{"formula": "TlSnBr3", "sg": "R3c", "xc": "LDA", "calculated widest band gap in the vicinity of the Fermi level [eV]": 1.307, "calculated gap between the highest occupied and lowest unoccupied levels [eV]": 1.307}
{"formula": "ordered In0.875Ga0.125P0.5As0.5", "sg": "Pmm2", "xc": "HSE06", "calculated widest band gap in the vicinity of the Fermi level [eV]": 0.899, "calculated gap between the highest occupied and lowest unoccupied levels [eV]": 0.899}
{"formula": "copper germanium sulphide", "sg": "Cmc21", "case": "Sn substituting for Ge (Sn_Ge), sublattice concentration 1/6", "xc": "PBEsol+D3(BJ)", "calculated widest band gap in the vicinity of the Fermi level [eV]": 0.285, "calculated gap between the highest occupied and lowest unoccupied levels [eV]": 0.285, "measured": "undoped Cu2GeS3 (Cc): band gap = 1.65 eV (powder, 295 K, quantum-efficiency edge)"}
{"formula": "thortveitite-type dicalcium diarsenate", "sg": "C2/m", "case": "Se substituting for O (Se_O) (site 1 of 3), sublattice concentration 1/21", "xc": "r2SCANh", "remark": "doubtful: the cell's symmetry or starting geometry may have kept it from a lower structure", "calculated widest band gap in the vicinity of the Fermi level [eV]": 3.081, "calculated gap between the highest occupied and lowest unoccupied levels [eV]": 3.081}
{"formula": "CdCN2", "sg": "R-3m", "case": "Mo substituting for Cd, 1 in 8", "xc": "r2SCAN+D3(BJ)", "remark": "doubtful: the moment doesn't fit the electron count, so bands are partly filled on this k-mesh", "calculated widest band gap in the vicinity of the Fermi level [eV]": 1.274, "calculated gap between the highest occupied and lowest unoccupied levels [eV]": 0.000}
{"formula": "ordered Ga0.5Al0.5As0.25Sb0.75", "sg": "C2", "case": "P substituting for As (P_As), sublattice concentration 1/4", "xc": "DD-RSH-CAM+SOC", "calculated widest band gap in the vicinity of the Fermi level [eV]": 1.084, "calculated gap between the highest occupied and lowest unoccupied levels [eV]": 1.084}
{"formula": "ordered Rb0.5K1.5AuP", "sg": "Pm", "xc": "EV93", "calculated widest band gap in the vicinity of the Fermi level [eV]": 1.237, "calculated gap between the highest occupied and lowest unoccupied levels [eV]": 1.237}
{"formula": "half-Heusler LuPtSb", "sg": "F-43m", "case": "Co substituting for Pt, 1 in 8", "xc": "HSE06", "calculated widest band gap in the vicinity of the Fermi level [eV]": 0.577, "calculated gap between the highest occupied and lowest unoccupied levels [eV]": 0.000}
{"formula": "ordered GaTe0.25S0.75", "sg": "P3m1", "case": "As substituting for Te (As_Te), sublattice concentration 1/4", "xc": "HSE06+D3(BJ)", "calculated widest band gap in the vicinity of the Fermi level [eV]": 0.664, "calculated gap between the highest occupied and lowest unoccupied levels [eV]": 0.000}
{"formula": "Ba2Sc2O5", "sg": "Cm", "case": "N substituting for O (N_O) (4-fold site), sublattice concentration 1/20", "xc": "HISS", "calculated widest band gap in the vicinity of the Fermi level [eV]": 3.470, "calculated gap between the highest occupied and lowest unoccupied levels [eV]": 3.470, "net spin magnetisation per cell [μ_B]": 1, "maximum spin magnetic moment on a single atom [μ_B]": 0.737}
{"formula": "CaMg5As4", "sg": "P-3m1", "xc": "PBEsol", "calculated widest band gap in the vicinity of the Fermi level [eV]": 0.948, "calculated gap between the highest occupied and lowest unoccupied levels [eV]": 0.948}
{"formula": "Cd3Zn4S7", "sg": "Cm", "case": "neutral S vacancy (V_S) (site 4 of 7), supercell size: 28 atoms", "xc": "DD-RSH-CAM", "calculated widest band gap in the vicinity of the Fermi level [eV]": 2.851, "calculated gap between the highest occupied and lowest unoccupied levels [eV]": 2.851}